First-principles data

monoclinic LiAgCoF6 (No. 15) by r2SCAN+U → net magnetic moment μ 0.0 μB/atom
orthorhombic Sr2CrO4 (No. 64) by r2SCAN+U → net magnetic moment μ 0.0 μB/atom
hcp Tm (P63/mmc) by r2SCAN+rVV10 (remark: 4f moments left out) → net magnetic moment μ 0.6 μB/atom; vs experiment: saturation moment per atom = 7.14 μB (low-temperature saturation magnetization)
tetragonal Ba5Si2As (No. 140) by r²SCAN → net magnetic moment μ 0.0 μB/atom
tetragonal Ba4Ga4Al (No. 86) by r²SCAN → net magnetic moment μ 0.0 μB/atom
CsRb2O (C2/c) by r2SCAN+rVV10 → net magnetic moment μ 0.0 μB/atom
orthorhombic Ba6Pd2Ge (No. 69) by r2SCAN+rVV10 → net magnetic moment μ 0.0 μB/atom
AgReCl6 (C2/m) by r2SCAN+rVV10 → net magnetic moment μ 0.0 μB/atom